K2PO3F (Pnma): theory against experiment

### Volume
| source | value | notes |
|---|---|---|
| expt. | 16.29 Å³/atom | diffraction |
| PBEsol | 16.21 Å³/atom | calculated |
| PET-OMat-S (machine-learned potential) | 17.23 Å³/atom | calculated |
| r²SCAN | 16.08 Å³/atom | calculated |
| SevenNet-0 (machine-learned potential) | 17.22 Å³/atom | calculated |